First-principles data

r2SCAN+rVV10 gives LiHg32Be6MoSe40 in P-4 a bulk modulus of 53 GPa.
r2SCAN gives trigonal Th₂SnO₅ in P-3m1, No. 164 a bulk modulus of 76 GPa.
r2SCAN+U predicts that α-Cu(NO₃)₂ has a bulk modulus of 17 GPa.
r2SCAN gives triclinic Ga₁₄O₂₀S in P-1, No. 2 a bulk modulus of 173 GPa.
r2SCAN gives orthorhombic Ti₂TaSiB₂ in Cmcm, No. 63 a bulk modulus of 219 GPa.
r2SCAN+rVV10 predicts that La4Ac2CuW2O13Cl5 in P-1 has a bulk modulus of 104 GPa.
r2SCAN gives tetragonal MgGaAlSnN₄ in I-4, No. 82 a bulk modulus of 168 GPa.
r2SCAN gives orthorhombic SrPdSe in Cmcm, No. 63 a bulk modulus of 47 GPa.
r2SCAN+rVV10 predicts that rhombohedral NaSnP in R3m, No. 160 has a bulk modulus of 36 GPa.
r2SCAN gives orthorhombic Ag₂SiSe₃ in Imm2, No. 44 a bulk modulus of 50 GPa.
r2SCAN gives orthorhombic W₄ReSi₁₀ in Immm, No. 71 a bulk modulus of 236 GPa.
r2SCAN gives orthorhombic PdIn₃ in Cmcm, No. 63 a bulk modulus of 74 GPa.
r2SCAN predicts that monoclinic ZnSiO₃ pyroxene has a bulk modulus of 87 GPa. Measurements on it find a bulk modulus of 73.9 GPa (single crystal, single-crystal X-ray P-V data to 1.92 GPa).
r2SCAN gives orthorhombic Co₂Fe₂O₃N in Cmm2, No. 35 a bulk modulus of 155 GPa.
r2SCAN+rVV10 predicts that monoclinic NbReO₆ in P2₁, No. 4 has a bulk modulus of 55 GPa.
r2SCAN gives monoclinic BaMg₂GaAlN₄ in P2/m, No. 10 a bulk modulus of 132 GPa.
r2SCAN+rVV10 gives monoclinic NH₄TlGe₂Cl₆ in Pc, No. 7 a bulk modulus of 15 GPa.
r2SCAN+rVV10 gives tetragonal Cu₃FeS₄ in I-42m, No. 121 a bulk modulus of 89 GPa.
r2SCAN predicts that tetragonal NdNi₂Ge₂ in I4/mmm, No. 139 has a bulk modulus of 123 GPa.
r2SCAN predicts that RbMg6(BF4)F12 in P-1 has a bulk modulus of 56 GPa.
r2SCAN gives CaZr4O4 in P2/m a bulk modulus of 120 GPa.
r2SCAN predicts that NbPd2 in Immm has a bulk modulus of 211 GPa.
r2SCAN predicts that CaYbNi4 in F-43m has a bulk modulus of 110 GPa.
r2SCAN predicts that Cr3Si-type Ta₃Si has a bulk modulus of 206 GPa.
r2SCAN predicts that monoclinic Li₃MgScZrN₄ in Cm, No. 8 has a bulk modulus of 139 GPa.
r2SCAN gives rhombohedral Ti₂NbCd₂N₂ in R3m, No. 160 a bulk modulus of 144 GPa.
r2SCAN gives tetragonal Ba₃Sc₂Te₂O₁₂ in P-4m2, No. 115 a bulk modulus of 147 GPa.
r2SCAN+rVV10 predicts that monoclinic Cs₂Y₁₀Ta₂O₂₁ in P2₁/m, No. 11 has a bulk modulus of 115 GPa.
r2SCAN gives cubic Sc₆Ni₈Zn₁₅ in Fm-3m, No. 225 a bulk modulus of 117 GPa.
r2SCAN predicts that orthorhombic Ra₄TiO₆ in Amm2, No. 38 has a bulk modulus of 73 GPa.
r2SCAN+rVV10 predicts that γ′-Cu₃Al has a bulk modulus of 157 GPa.
r2SCAN+U gives triclinic CrTa₁₆Mo₇O₄₈ in P-1, No. 2 a bulk modulus of 126 GPa.